Calculated properties

Compound & Symmetry & Case & Theory & Calculated bandgap energy [eV] & experimental value \\
\hline
MnPdGe & P$\bar{6}$2m, #189 & - & LDA & 0.00 & - \\
ScTiN2 & Pmmn & (010) surface, 8.8 Å film & AM05 & 0.00 & - \\
(11$\bar{2}$0) TaMoC$_2$ surface & P$\bar{6}$m2, #187 & slab thickness = 8.9 Å & PBEsol & 0.00 & - \\
(0001) hexagonal La$_2$O$_3$ surface & P$\bar{3}$m1, #164 & slab thickness = 18.1 Å & HSE06@PBE & 5.65 & bulk La2O3 (P-3m1): band gap 5.4 eV (single crystal, optical absorption edge) \\
Al$_3$GaO$_6$ & R3, #146 & - & PBEsol & 4.79 & Al3GaO6 (alloy, R-3c): band gap 7.88 eV (film, XPS energy-loss onset) \\
(100) HfWO$_4$ surface & P2$_1$, #4 & slab thickness = 9.8 Å & rSCAN & 0.44 & - \\
(001) monoclinic GaAlO$_3$ surface & C2/m, #12 & slab thickness = 22.0 Å & LDA & 1.67 & GaAlO3 (alloy, R-3c): band gap 6.45 eV (film, XPS energy-loss onset) \\
K$_4$NaCl$_5$ & C2/m, #12 & - & HSE06 & 6.34 & - \\
Cd$_5$STe$_4$ & Cm, #8 & - & HSE06@PBE & 0.95 & - \\
(100) LaCu$_2$Si$_2$ surface & I4/mmm, #139 & slab thickness = 8.3 Å & r2SCAN & 0.00 & bulk LaCu2Si2 (ThCr2Si2 type, I4/mmm): band gap 0 eV (a metal, no gap) \\
HfZr$_2$TiO$_8$ & C222, #21 & - & r2SCAN & 3.44 & - \\
PtS$_2$ & - & nanosheet & HSE06 & 2.64 & - \\